{"compound": "4H-SiC", "space_group": "P6_3mc", "system": "-0.75% (0001) biaxial strain", "method": "DFT (PBE)", "strain energy Es [meV atom⁻¹]": 2.218, "mean biaxial stress (tension positive) [GPa]": -4.501}
{"compound": "La1 Ni1 O3", "space_group": "Pm-3m", "system": "under an applied pressure of 2 GPa", "measured": "La1 Ni1 O3 (R-3c) at ambient pressure: volume 11.25 Å³/atom (diffraction)", "method": "SCAN", "average volume per atom [Å³/atom]": 10.9}
{"compound": "rock-salt AgF", "measured": "volume 14.89 Å³/atom (diffraction)", "method": "PET-OMat-S (machine-learned potential)", "average volume per atom [Å³/atom]": 15.8}
{"compound": "hexagonal NiSe", "space_group": "P6_3/mmc", "measured": "NiSe (phase not stated): formation enthalpy -14.1 kcal/mol (298 K)", "method": "DFT (PBEsol)", "heat of formation [eV per atom]": -0.30}